Computed values

crystal; symmetry; case; functional; calculated minimum direct band gap [eV]; observed
LiAuO; No. 70; P = 10 GPa; HSE06@PBE; 0.524; -
ordered Mo0.5W0.5SSe; No. 187; +1.5% equibiaxial strain in (0001), other strain components zero; DFT (LDA); 1.016; Mo0.5W0.5SSe (alloy, P63/mmc): optical gap = 1.74 eV (nanostructure, UV-Vis absorbance)